How well do first-principles methods describe NaCuAsO4 (P21/c)?

Volume. Calculations give 11.98 Å³/atom with DFT-r2SCAN and 12 Å³/atom with r²SCAN+U. Measurements give 12.06 Å³/atom (293 K, diffraction).